Calculations on tetragonal CaTiO3 perovskite with HSE06 hybrid DFT yield an average volume per atom of 11.1 Å³ per atom. In the lab, it shows a volume of 11.76 Å³/atom (298 K, diffraction).